In2Te3 (P61) by GLLB-SC → computed band gap 1.5 eV; vs measured: In2Te3 (α, F-43m): band gap = 1.1 eV (298 K)
scheelite-type NaO4I by PBEsol → computed band gap 1.9 eV
ZnTlGaO4 (R3m), under 4.5 GPa by SCAN → computed band gap 0.8 eV
cubic SrTiO3 (Pm-3m), under 6 GPa by GW (G₀W₀@PBE) → computed band gap 3.4 eV; vs measured: SrTiO3 (Pm-3m) at ambient pressure: band gap = 3.2 eV (298 K)
MgZn2Te3 (Imm2), +3% biaxial strain in the (001) plane by LDA → computed band gap 1.1 eV
CsBaI3 (Pnma) by PBE0@PBE → computed band gap 5.4 eV
rhombohedral BaTiO3 (R3m), uniaxial strain ∥ [0001]: -1.6% by GW (G₀W₀@LDA) → computed band gap 3.8 eV; vs measured: unstrained BaTiO3 (P4mm): band gap = 3.23 eV
YScInN3 (P3m1) by LDA → computed band gap 1.1 eV
CdZnTe2 (R3m), ε_biax = -1% in the (0001) plane by HSE06@PBE → computed band gap 1.3 eV
Be3La2P4 (P-6m2) by HSEsol → computed band gap 0.0 eV
Rb2TeBr6 (Fm-3m), at the lattice parameters of Rb2TeCl6 by PBE0@PBE → computed band gap 3.0 eV; vs measured: unstrained Rb2TeBr6 (Fm-3m): band gap = 2.19 eV (experimental optical value tabulated in a review)
trigonal Se by HSE06@PBE → computed band gap 1.7 eV; vs measured: band gap = 1.74 eV (hexagonal, 300 K)
Pb3F5I (Cmc21), under 1.5 GPa by WC → computed band gap 3.2 eV
Fe2PtNi (Cmmm) by LAK → computed band gap 0.0 eV
Ni3Al4 (C2/m) by AM05 → computed band gap 0.0 eV
CaV2O6 (Fm-3m) by HSEsol → computed band gap 0.8 eV
YAlO3 (R32) by HSEsol → computed band gap 5.7 eV
B1 TlCl, at the lattice parameters of KCl by r²SCAN → computed band gap 2.5 eV; vs measured: unstrained TlCl (Pm-3m): band gap = 3.22 eV (indirect)
Sc5AlN6 (P31m), at the lattice parameters of Ga5AlN6 by HSE03 → computed band gap 3.9 eV
Cs2FeGaS4 (C2), ε_biax = +1.5% in the (001) plane by r²SCAN → computed band gap 1.6 eV
CdMn2ZnTe4 (Cm) by PBEsol (remark: doubtful: the gap is so narrow that the bands may be crossed or inverted) → computed band gap 0.1 eV
AlBN2 (Amm2), under 3 GPa by HSE06@PBE → computed band gap 4.5 eV
Mn2ReCSn (P4/mmm), +1% (001) biaxial strain, out-of-plane dimension fixed by PW91 → computed band gap 0.0 eV
MgZnO2 (I41/amd), uniaxial strain ∥ [100]: -0.5% by GLLB-SC → computed band gap 3.8 eV; vs measured: MgZnO2 (alloy, P63mc): band gap = 4.5 eV (film)
ilmenite CdSnO3, uniaxial strain ∥ [0001]: +3% by LDA → computed band gap 1.2 eV; vs measured: unstrained CdSnO3 (ilmenite, R-3): band gap = 3.07 eV
ZrSSe, two-dimensional crystal by HSE06@PBE → computed band gap 1.5 eV
CdSnO2 (P4mm), under 4.5 GPa by HSE06@PBE (remark: doubtful: the step to a band edge, which was taken from another method's bands, may not hold here) → computed band gap 0.7 eV
WTiMo2S8 (P-6m2) by LDA (VWN) → computed band gap 0.0 eV
NaAsNCl (R3m) by PBE → computed band gap 1.1 eV
Mg2PBr (P-6m2), +4.5% shear, axes [1-100] and [11-20] by HSE06@PBE → computed band gap 1.6 eV
GaAlN2 (R-3m), ε_biax = +2% in the (0001) plane by PBEsol → computed band gap 1.9 eV
CdMgCl4, two-dimensional crystal, isotropic in-plane strain of +1.6% by HSE06 → computed band gap 5.6 eV